According to PBE0, antigorite (Mg₄₈Si₃₄O₈₅(OH)₆₂) has a volume of 10.1 Å³/atom.
According to BEEF-vdW, Ta2NiS5 (space group Cmcm) has a volume of 21.3 Å³/atom.
At the PBEsol level, perovskite potassium nickel trifluoride (space group Pm3̄m) shows a volume of 12.6 Å³/atom.
At the MS2 level, magnesium bromide (MgBr₂) (space group P3̄m1) shows a volume of 28.5 Å³/atom.
At the PBE+D3 level, rhombohedral Bi (space group R-3m) shows a volume of 34.6 Å³/atom. In experiments on it, the volume is 35.39 Å³/atom (diffraction).
According to rVV10, cobalt triphosphide (CoP₃) (space group Im3̄) has a volume of 14.9 Å³/atom. When CoP3 (Im-3) is measured, the volume is 14.33 Å³/atom (diffraction).
At the r2SCAN+D3 level, Mn2O3 (space group Pbca) shows a volume of 10.3 Å³/atom. In the lab, Mn2O3 (Pbca) shows a volume of 10.44 Å³/atom (diffraction).
According to r2SCAN+D3, phase II cesium nitrate has a volume of 17.2 Å³/atom. In experiments on CsNO3 (P31), the volume is 18.00 Å³/atom (diffraction).
At the r2SCANh level, PbCu₂O₂ (space group C2/c) shows a volume of 15.1 Å³/atom. Measurements on it find a volume of 15.08 Å³/atom (diffraction).
At the HSE06 level, ZrAu2 (space group I4/mmm) shows a volume of 18.7 Å³/atom.
At the PBE level, atokite (Pd₃Sn) shows a volume of 16.5 Å³/atom. In the lab, Pd3Sn (Pm-3m) shows a volume of 15.71 Å³/atom (diffraction).
At the PBE level, sodium metasilicate (Na₂SiO₃) (space group Cmc2₁) shows a volume of 13.3 Å³/atom. Experiment gives it a volume of 12.58 Å³/atom (diffraction).
At the r2SCAN+D3 level, bismuthinite (bismuth sulfide) (space group Pnma) shows a volume of 25.1 Å³/atom. Measurements on Bi2S3 (Pnma) find a volume of 25.36 Å³/atom (diffraction).
According to PBEsol, neodymium scandate (NdScO₃) (space group Pnma) has a volume of 12.8 Å³/atom. In the lab, it shows a volume of 12.91 Å³/atom (diffraction).
According to PBEsol, Ba₂BiInSe₅ (space group Cmc2₁) has a volume of 29.6 Å³/atom. Experiment gives it a volume of 30.29 Å³/atom (293 K, diffraction).
At the MACE-MPA-0 (a learned potential that was trained on PBE), at its own relaxed structure and not DFT's level, rhombohedral boron carbide shows a volume of 7.4 Å³/atom.
At the MS2 level, ErPdBi (space group F4̄3m) shows a volume of 23.8 Å³/atom.
According to PBE, forsterite (magnesium orthosilicate) (space group Pnma) has a volume of 10.7 Å³/atom. As measured, it has a volume of 10.37 Å³/atom (diffraction).
At the vdW-DF2 level, B33 ZrNi (space group Cmcm) shows a volume of 17.9 Å³/atom. In the lab, it shows a volume of 16.65 Å³/atom (diffraction).
According to r2SCAN+U, manganese aluminate spinel has a volume of 9.9 Å³/atom.
According to optB88-vdW, filled skutterudite PrFe₄P₁₂ has a volume of 14.3 Å³/atom. In experiments on it, the volume is 14.03 Å³/atom (diffraction).
According to revPBE+D3, LaAuSb₂ (space group P4/nmm) has a volume of 24.8 Å³/atom. In experiments on it, the volume is 25.66 Å³/atom (diffraction).
At the r2SCAN level, γ-Ni₃₁Si₁₂ shows a volume of 10.7 Å³/atom. In the lab, Ni31Si12 (P321) shows a volume of 11.01 Å³/atom (diffraction).
According to vdW-DF-cx, CuAlTe2 (space group I-42d) has a volume of 27.2 Å³/atom.